Calculated properties

Within PBEsol, Bi2CF2 in P-3m1 is found to have a C44 of 39.07 GPa, a Poisson's ratio (Hill) of 0.299, a longitudinal wave speed c_L in a polycrystal of 3.410 km s⁻¹, a polycrystalline shear wave velocity of 1.824 km s⁻¹ and a Debye temperature from elastic constants of 237.1 K. tetragonal Ba1 O12 Sn4 Sr1 Ti2 in I4mm (+2% isotropic strain within the (001) plane) was studied in PBEsol, where its cell volume per atom equals 13.2 Å³ per atom. Within HISS, monoclinic Co1 F4 Ge1 in C2/c (under 3 GPa pressure) is found to have a net magnetization of 0.50 μB per atom. tetragonal Ca1 I4 K2 in I4/mmm was studied in TPSS, where its CBM effective mass equals 0.66 m_0. orthorhombic Al4 Cu1 Pt3 in Pmmm was studied in PBEsol, where its near-Fermi-level density of states (DOS, window half-width ≈ 0.2 eV) equals 0.260 states/eV per atom. Within PBEsol, monoclinic niobium diarsenide in C2/m (+2.4% isotropic strain within the (001) plane) is found to have a cell volume per atom of 18.3 Å³ per atom. Measurements on unstrained NbAs2 (C2/m) find a volume of 18.01 Å³/atom (295 K, diffraction). Within LDA, a freestanding sheet of Bi1 In1 Sn1 Te4 (remark: doubtful) is found to have an E_vac − E_CBM of 5.08 eV. Within PBEsol, Ba2AuN in Cmcm is found to have a lowest ω_opt(Γ) (< 0 if imaginary) of -67.29 cm⁻¹.